Simulation summary

| Crystal | Symmetry | System | Functional | Remark | Result | lab value |
|---|---|---|---|---|---|---|
| Na2CdO2 | Pnc2 | - | DFT-r2SCAN | - | theoretical density 4.43 g/cm3; energy of cohesion 3.12 eV atom⁻¹ | - |
| WC-type TaC | - | - | DFT-r2SCAN | - | E$_f$ -0.26 eV atom⁻¹ | TaC (fcc metal sublattice, Fm-3m): formation enthalpy = -140 kJ/mol (298 K) |
| Ra$_2$CaI$_6$ (radium calcium iodide) | P$\bar{6}$2m | - | r2SCAN+rVV10 | - | E$_f$ -1.96 eV atom⁻¹ | - |
| LuNiO$_3$ (lutetium nickel oxide) | R3 | - | r2SCAN+U | - | average volume per atom 10.6 Å³ per atom | LuNiO3 (P21/c): volume = 10.31 Å³/atom (diffraction) |
| Ca$_2$Tb$_3$GeSi$_2$ | Cmcm | - | DFT-r2SCAN | - | theoretical density 5.55 g/cm3; decomposition energy (negative if stable) 42 meV per atom; D(E$_F$) 0.12 per eV per atom | - |
| α-rhombohedral B | - | - | DFT-PBE | - | theoretical density 2.48 g/cm3; decomposition energy (negative if stable) 0 meV per atom; energy of cohesion 6.25 eV atom⁻¹ | B (phase not stated): density = 2.34 g/cm³ (at STP), cohesive energy = 565 kJ/mol (atomisation enthalpy at 298 K) |
| Li$_3$AlS$_3$ (lithium aluminum sulfide) | Cc | - | r2SCAN+rVV10 | - | average volume per atom 17.8 Å³ per atom | - |
| CrICl$_2$ | C2/m | - | r2SCAN+U | the magnetic order is undecided | maximum atomic magnetic moment μ$_{max}$ 2.84 μ_B; magnetisation μ$_{0M}$ 0.00 T; energy advantage of parallel spin alignment over the best alternative arrangement 0.0 meV per magnetic atom | - |
| ZnCo$_2$O$_3$ (zinc cobalt oxide) | Cmc2$_1$ | - | r2SCAN+U | - | calculated band gap 1.33 eV | - |
| LiOsO$_2$F$_2$ | I4$_1$md | - | DFT-r2SCAN | - | theoretical density 7.04 g/cm3; decomposition energy (negative if stable) -25 meV per atom; energy of cohesion 4.87 eV atom⁻¹ | - |
| Cs-Au-Hg compound CsAuHg | Cmcm | - | DFT-PBE | - | calculated smallest direct gap 1.06 eV | - |
| K$_2$CaCoF$_6$ (potassium calcium cobalt fluoride) | P4/mmm | - | r2SCAN+U | - | theoretical density 3.17 g/cm3; decomposition energy (negative if stable) 32 meV per atom | - |
| ordered CoTe$_{0.5}$Se$_{0.5}$ | Pmmn | - | r2SCAN+rVV10 | - | magnetic moment 0.00 μB/atom | - |
| AgMn$_2$GaSe$_4$ (silver manganese gallium selenide) | Pmn2$_1$ | - | r2SCAN+rVV10 | - | average volume per atom 24.6 Å³ per atom | - |
| CsCl-type CsBr | Pm$\bar{3}$m | - | r2SCAN+rVV10 | - | magnetic moment 0.00 μB/atom | - |
| K$_3$V(O$_2$)$_4$ | I$\bar{4}$2m | no spin | DFT-r2SCAN | - | average volume per atom 14.2 Å³ per atom | - |